Computed values

Calculations on MoSi3C4 (P3m1) with LDA yield an electronic DOS in a window of about ±0.2 eV centered on the Fermi energy of 0.258 states/eV per atom.
Calculations on ordered Ge₁.₅Sn₁.₅N₄ (Pm) with PBEsol yield a crystal density of 5.662 g/cm3, a nearest-neighbor distance averaged over all atoms of 1.894 Å, an a-axis lattice constant of 8.396 Å, a lattice parameter b of 3.248 Å, a c lattice constant of 8.425 Å and a β (conventional cell) of 118.9 °.
Calculations on ordered W₀.₅Mo₀.₅ (Imma) (+2.4% uniaxial strain along [010]) with LDA yield an electronic DOS in a window of about ±0.2 eV centered on the Fermi energy of 0.548 states/eV per atom.
With MACE-MPA-0 (machine-learned potential), we obtain for TiNbMo₂N₄ (Cm) a polycrystalline shear modulus in the Voigt-Reuss-Hill approximation of 84.90 GPa, an aggregate Young's modulus Y (VRH) of 231.8 GPa, a Poisson's ratio (Hill) of 0.365, a v_L (polycrystal) of 7.198 km s⁻¹, an aggregate shear-wave velocity V_S of 3.319 km s⁻¹ and a Debye characteristic temperature from elastic data of 508.9 K.
Calculations on CdAu₃ (Pm3̄m) with PBE yield a volume per atom of 18.7 A^3/atom. When CdAu3 (P4/mmm) is measured, the volume is 17.46 Å³/atom (diffraction).
Calculations on Ge7Si (Pmm2) (+3% biaxial strain in the (100) plane) with PET-MAD-S 1.6 (machine-learned potential) yield a volume per atom of 23.6 A^3/atom.
Calculations on PbZnI4 (P3m1) (on the lattice of PbCdI4) with optB88-vdW+U yield an electron effective mass m* of 0.54 m0.
Calculations on Zr₅C₂N₃ (R3̄m) (+2.4% biaxial strain in the (0001) plane) with PBEsol yield an electronic DOS in a window of about ±0.2 eV centered on the Fermi energy of 0.249 states/eV per atom, an E(ε) − E(0) of 21.76 meV atom⁻¹ and a mean in-plane normal stress in the tension-positive convention of 11.62 GPa.
With PET-MAD-S 1.6 (machine-learned potential), we obtain for HfTa2NbC4 (Cm) (-1.5% biaxial strain in the (001) plane) an E(ε) − E(0) of 8.588 meV atom⁻¹ and a mean in-plane normal stress in the tension-positive convention of -8.150 GPa.
Calculations on CsGaS₂-mC16 (C2/c) (-1.2% biaxial strain in the (001) plane) with PBE yield a maximum first-shell bond length around gallium of 2.325 Å and a strain along the (001) plane normal of 0.662 %.
Calculations on GaBN₂ (Pmm2) (at 3 GPa) with GW (G₀W₀@PBE) yield a calculated direct gap E_g,dir of 3.772 eV.
Calculations on ordered CuAl₀.₅Ga₀.₅O₂ (P3̄m1) with PBE yield an a-axis lattice constant of 2.951 Å, a c lattice constant of 11.50 Å, a crystal density of 5.510 g/cm3 and a nearest-neighbor distance averaged over all atoms of 1.902 Å.